Computed values

When CuSe (P63/mmc) is measured, the density is 6 g/cm³ and the cohesive energy is 603 kJ/mol (heats of formation).
Q: What does r²SCAN+rVV10 give for CuSe (Pmmn)?
A: The density is 6.50 g/cm³, the cohesive energy is 3.49 eV/atom and the states at Fermi level is 0.49 per eV per atom.

Task: estimate the r²SCAN+rVV10 result for CuIn2Te3Br (P1).
Answer: net moment 0.00 μB per atom

Q: What does DFT (PBE) give for LiScCu2 (Fm-3m) (wavelength: 633, thickness: 10)?
A: The mean absorption of a small sphere in water from 700 to 1350 nm is 5.3 μm² per μm³ and the mean ε2 of the transitions between bands from 800 to 2500 nm is 19.2.

Q: What does r²SCAN+rVV10 give for SrSeO3 (P21/m)?
A: The net moment is 0.00 μB per atom.

Measurements on MgSnN2 (alloy, Fm-3m) find a band gap of 2.3 eV.
Q: What does HSE06 hybrid DFT give for MgSnN2 (R-3m)?
A: The computed band gap is 3.21 eV.

Q: What does HSE06 hybrid DFT give for BaPTe3 (P21/c)?
A: The computed band gap is 1.79 eV.

Q: What does the Wannier-Mott model (on r²SCAN's masses and permittivity) give for AlBiSr2O6 (Fm-3m)?
A: The binding energy of the exciton by the Wannier-Mott model is 0.131 eV and the radius of the exciton by the Wannier-Mott model is 12.8 Å.

Q: What does PBEsol, from the Fermi surface give for ThC2 (P3121)?
A: The mean plasma frequency is 5.07 eV.

Task: estimate the r²SCAN, of the electrons alone, at long wavelengths result for Re2HfO9 (P-4m2).
Answer: refractive index 1.757 and birefringence 0.084

Q: What does r²SCAN+rVV10 give for barium monoferrite (Fe2BaS4) (I4/m)?
A: The density-of-states mass of the electrons is 7.55 mₑ, the electron mass in the lightest direction is 2.66 mₑ, the electron mass in the heaviest direction is 3.20 mₑ, the electrons' distance to the next band at their edge is 0.22 eV, the density-of-states mass of the holes is 6.90 mₑ and the hole mass in the lightest direction is 0.78 mₑ.

Q: What does HSE06 hybrid DFT give for Hg2CsF3 (P-6m2)?
A: The computed least direct gap is 2.55 eV.

Task: estimate the r²SCAN+rVV10 result for TlOH (P213).
Answer: bulk modulus 21 GPa

Task: estimate the r²SCAN+rVV10 result for InPS4 (I-4).
Answer: hole mass in the heaviest direction 1.159 mₑ and holes' distance to the next band at their edge 0.56 eV

Q: What does r2SCAN meta-GGA give for BaH2TeO2F4 (Pmn21)?
A: The net moment is 0.00 μB per atom.

Task: estimate the r²SCAN+rVV10 result for Hg2AgSbF6 (R-3).
Answer: width of the clear window above the lowest plasmon 0.31 eV, width of the hyperbolic range of photon energy 1.86 eV, chroma C* 3, lightness L* 74, redness a* 2 and yellowness b* 3

Task: estimate the r2SCAN meta-GGA result for K2Pb2S3 (I213).
Answer: density 4.35 g/cm³ and cohesive energy 3.27 eV/atom

Q: What does r2SCAN meta-GGA give for RuSc3Y3Te2 (P-62m)?
A: The computed band gap is 0.00 eV.

Q: What does r²SCAN+rVV10 give for CaRuSi (P4/nmm)?
A: The density is 4.74 g/cm³, the energy above competing phases is -60 meV/atom, the cohesive energy is 5.28 eV/atom and the states at Fermi level is 0.33 per eV per atom.

Task: estimate the r2SCAN meta-GGA result for AlOs2Y2 (P4/mbm) (non-spin-polarized).
Answer: volume 20.5 Å³ per atom

Task: estimate the r²SCAN, of the electrons alone, at long wavelengths result for ZnSb2O3Cl2 (R32).
Answer: birefringence 0.188 and refractive index 2.052

Task: estimate the HSE06 hybrid DFT result for AlBiCa2O6 (R-3).
Answer: energy of formation -2.28 eV per atom

Task: estimate the r2SCAN meta-GGA result for RuMoZr2 (Fm-3m) (wavelength: 633, thickness: 10).
Answer: least plasma energy over polarisations 7.11 eV, reflectance at 633 nm 53 %, plasmonic quality −ε1/ε2 at 633 nm 0.00, lightness L* 78, redness a* 0.00 and yellowness b* 0.00

Q: What does r2SCAN meta-GGA give for GaCaBa2 (Cmmm)?
A: The energy of formation is -0.22 eV per atom.

Task: estimate the r2SCAN meta-GGA result for TiBaB2O6 (Pmn21) (remark: without LO-TO splitting).
Answer: top optical phonon 1490 cm⁻¹